Calculated properties

magnesium zinc indium selenide (MgZn$_2$In$_2$Se$_6$) (P1, no. 1) by HSE06 -> volume 26.8 Å3/atom
intermetallic V$_3$Ru (Immm, no. 71) by HSE06 -> volume 13.0 Å3/atom
intermetallic Zr$_4$PdHg (P4/mmm, no. 123) by BLYP -> volume 22.4 Å3/atom
rutile GeO$_2$ by PBEsol -> volume 9.4 Å3/atom; vs measured: volume 9.22 Å³/atom (diffraction)